According to PBE, HgMgSe2 [#156] has a C33 of 70.77 GPa, a C44 of 12.12 GPa, a Poisson's ratio (Voigt–Reuss–Hill average) of 0.352, a vL (polycrystal) of 3.370 km/s, an isotropic aggregate VS of 1.611 km/s and a Debye temperature from elastic constants of 175.9 K.

At the PBE0@PBE level, Ag5Cl2PS4 [#38] shows a computed band gap of 3.33 eV. In the lab, it shows a band gap of 2.71 eV (powder, UV-vis-NIR diffuse reflectance).

At the r2SCAN+D3(BJ) level, MoS8TaW2 [#156] (+1.5% strain applied along the [1-100] axis) shows a strain averaged over the two transverse directions of -0.275 %.

According to r²SCAN, PbVO3 [P4mm] has a magnetic moment per atom of 0.00 μB per atom.

According to PBEsol, AlGaTi2 [#65] (+1.5% strain applied along the [010] axis) has a mean atomic volume of 15.5 Å^3/atom.

At the HSE06 level, HfO4Ti [#115] (at a pressure of 20 GPa) shows a computed band gap of 3.97 eV. In the lab, HfO4Ti (orthorhombic, Pbcn) shows an optical gap of 3.42 eV (film, annealed, indirect allowed transition, XPS Hf:Ti 0.38:0.62, optical absorption).

At the PBEsol level, Cl2Ga [#52] ((001) plane strained biaxially by -1.5%) shows a me* of 0.87 m₀.

At the PBEsol level, N3Ti2W [#164] shows a crystal density of 9.369 g/cc, a mean distance to the closest neighbouring atom of 2.105 Å, a cell length a of 2.950 Å, a length of lattice vector c of 7.564 Å and a mean bond length between the W site and its 6 nearest neighbours of 2.163 Å.

According to r²SCAN, MnNa2O8P2 [#100] has a magnetic moment per atom of 0.23 μB per atom.

At the PBE level, HfNiSi2 [#31] (-1.5% strain applied along the [100] axis) shows a mean atomic volume of 14.2 Å^3/atom.

At the PBEsol level, HfN2Ti [#5] (under biaxial strain of +2.4% in the (001) plane, other dimensions fixed) shows a mean distance to the closest neighbouring atom of 2.183 Å, a d_min(Hf–first shell) of 2.204 Å and a maximum first-shell Hf–neighbour separation r_max of 2.259 Å.

At the PBEsol level, InP3 [#166] (remark: doubtful: it includes the strain energy of another functional's geometry) shows a ΔEf of -0.09 eV/atom.

According to revPBE, T2-MgAl2C2 [P-3m1] has a mean atomic volume of 11.8 Å^3/atom. Experimentally, it has a volume of 11.49 Å³/atom (298 K, diffraction).

At the MACE-MPA-0+D3(BJ) (machine-learned potential) level, HAlO2 [Pmn21] shows a relative energy vs. the Pnma polymorph of 17.78 meV per atom.

At the PBE+U level, Eu4IrTl [#216] shows a cell length a of 14.68 Å.

According to r²SCAN, calcite BLuO3 [#167] ((0001) plane strained biaxially by +2%) has a hole eff. mass (directional harmonic avg.) of 1.363 m₀ and a half-trace of the in-plane stress tensor (compression negative) of 5.607 GPa.

According to PBE+D3(BJ), In2PCl [R3m] has a crystal density of 3.999 g/cc, a mean distance to the closest neighbouring atom of 2.651 Å, a cell length a of 4.216 Å, a length of lattice vector c of 23.96 Å and a mean bond length between the Cl site and its 3 nearest neighbours of 2.801 Å.

According to MACE-MPA-0 (machine-learned potential), GaO6Sc3 [#146] has a ΔEf of -3.23 eV/atom.

According to PBEsol, CGe [#156] (under biaxial strain of -4.5% in the (0001) plane, other dimensions fixed) has a hole eff. mass (directional harmonic avg.) of 0.491 m₀, a strain energy of 84.51 meV per atom and a half-trace of the in-plane stress tensor (compression negative) of -27.98 GPa.

At the PBEsol level, CdHgS4Zn2 [#156] ((0001) plane strained biaxially by +2.4%) (remark: without LO-TO splitting) shows a top zone-centre optical mode of 324 cm^-1.

According to PW91, a freestanding sheet of SSeV (+1% in-plane biaxial strain) has a highest spin moment of any atom of 0.907 Bohr magnetons.

According to Stillinger-Weber (force field), CdS2Zn [#156] ((11-20) plane strained biaxially by +3%) has a strain energy of 16.50 meV per atom and a half-trace of the in-plane stress tensor (compression negative) of 3.734 GPa.

According to PBE+U, LiFe5F12 [Cmmm] has a magnetic moment per atom of 0.28 μB per atom.

At the r²SCAN level, monoclinic LaNbO4 ((001) plane strained biaxially by +3%) shows a computed lowest direct bandgap of 4.555 eV. When unstrained LaNbO4 (monoclinic fergusonite, C2/c) is measured, the band gap is 4.35 eV (powder, UV-vis diffuse reflectance).